formula & space group & case & observed & functional & remark & result \\
\hline
phenacite-type Ge3N4 & - & - & a = 8.032, c = 3.078 Å (β) & SCAN & - & lattice constant a 8.052 Å; lattice constant c 3.084 Å \\
alpha-CNb2 & Pnma & - & - & rVV10 & - & volume 14 Å³ per atom \\
parascandolaite (F3KMg) & - & - & - & PBEsol & - & formation energy -3.3 eV per atom \\
BaMn2Sb2 & I4/mmm & - & a = 4.397, c = 14.33 Å (tetragonal ThCr2Si2-type, single crystal, 300 K, single-crystal XRD) & vdW-DF2 & - & lattice constant a 4.486 Å; lattice constant c 14.804 Å \\
rhombohedral AlH3 & R-3c & - & a = 4.449, c = 11.804 Å (powder) & r2SCAN & - & lattice constant a 4.434 Å; lattice constant c 11.761 Å \\
orthorhombic ClCrO & Pmmn & - & - & HSEsol & - & elastic constant C33 4.8 GPa; elastic constant C44 2.1 GPa; elastic constant C66 61.0 GPa \\
rhombohedral AlNdO3 & R-3c & - & formation enthalpy -1794.1 kJ/mol, or -3.7189 eV/atom (perovskite, 298 K) & PBE+D3 & - & formation energy -3.3 eV per atom \\
spinel N4Sn3 & - & - & shear modulus 64 GPa (γ, spinel, nanoindentation) & PBE & - & isotropic shear modulus 93.9 GPa; isotropic Young's modulus 236 GPa; isotropic Poisson's ratio 0.254; elastic constant C11 242 GPa; elastic constant C12 118 GPa; elastic constant C13 118 GPa \\
orthorhombic KNb3O8 & Cmcm & - & volume 14.91 Å³/atom (diffraction) & r2SCAN & - & volume 15 Å³ per atom \\
CaC2-type KO2 & - & - & a = 4.033, c = 6.699 Å (X-ray diffraction) & PBE & - & lattice constant c 6.770 Å \\
rhombohedral CsIO3 & R3m & at the r²SCAN equilibrium geometry & band gap 4.2 eV (powder) & LAK & - & calculated band gap 3.6 eV \\
Ca3Fe2Si3O12 & Ia-3d & - & - & r²SCAN+D3 & in its own antiferromagnetic order & magnetic moment 0.0 μB per atom \\
K2WO4 & C2/m & - & a = 12.39, b = 6.105, c = 7.56 Å (crystal structure determination, on the paper's own axes) & PBEsol & - & lattice constant a 12.323 Å; lattice constant b 6.101 Å; lattice constant c 7.519 Å; cell angle β 115.96 degrees \\
alpha-Ti & P63/mmc & - & a = 2.95, c = 4.681 Å (α (hcp), XRD) & r2SCAN & - & lattice constant c 4.637 Å \\
Cs2Cd3Te4 & Ibam & - & a = 6.667, b = 13.01, c = 15.39 Å (diffraction, on the paper's own axes) & MS2 & - & lattice constant a 6.714 Å; lattice constant b 13.209 Å; lattice constant c 15.636 Å \\
scheelite-type BaWO4 & I41/a & - & - & PBE0 & - & volume 17 Å³ per atom \\